[HSE] trigonal Zr₂VS₃Se₃ (#156): highest spin moment of any atom = 1.394 Bohr magnetons
[HSE] tetragonal HfTi₃CN₃ (#107): calculated band gap = 0.00 eV
[HSE06+D3(BJ)] C2CuN2S2 (P21/c): calculated band gap = 1.90 eV; vs experiment: C2CuN2S2 (P-1): optical gap 1.3 eV (give or take 0.1, at an unstated temperature, by diffuse reflectance, on a powder)
[GGA-PBEsol] tetragonal CoSr₂O₂Cl₂ (#139) (remark: without LO-TO splitting): top zone-centre optical mode = 510 cm^-1
[r²SCAN] CsRbSn2O3 (C2): mass per unit volume = 4.810 g/cm3, mean nearest-neighbor separation = 2.352 Å, a = 12.51 Å, b-axis lattice constant = 8.863 Å, lattice constant c = 8.853 Å, conventional-cell β = 134.9 degrees
[LDA] orthorhombic ordered Ga₀.₇₅Al₀.₂₅Sb (#25): calculated band gap = 0.16 eV
[r2SCAN+D3(BJ)-ATM+SOC] tetragonal In₃PtLa (#107), biaxial ε_∥ = -2%, (001) plane: calculated band gap = 0.00 eV
[r²SCAN] BaSrHfPtO6 (Cm) (remark: doubtful): average electron effective mass = 0.46 m_0